B3Al4As6Bi (Imm2) by HSE → computed band gap 0.00 eV
Tl2ZnF4 (I4/mmm) by HSE → computed band gap 4.89 eV
Cu5Au5Sn2 (P2), at 10 GPa by r²SCAN → computed band gap 0.00 eV
CuBr3 (R-3m) by GFN1-xTB (tight binding) → computed band gap 0.57 eV
IrNi3Cu4 (Cmm2) by BEEF-vdW → computed band gap 0.00 eV
Rb3Cs3Cd6AsP5 (P31m) by HSE → computed band gap 0.86 eV
ordered AlP0.5Sb0.5 (Pmc21) by r²SCAN → computed band gap 1.17 eV
Ga5N2P2Sb (I-4m2) by HSE → computed band gap 0.00 eV
Cs2RbRuF6 (I4/m) by HSE (remark: doubtful) → computed band gap 2.52 eV
C4H10O (P1), at 6 GPa by HSE06+D3(BJ) → computed band gap 8.22 eV
BaSrIn2Al2Te8 (P422) by HSE → computed band gap 1.59 eV
silver difluoride (Cmce), (010) biaxial strain, ε = +1% by HSE06+D3(BJ) → computed band gap 0.00 eV; vs experimental value: unstrained AgF2 (alpha-AgF2, Pbca): band gap 2.2 eV (ceramic, spectroscopic ellipsometry)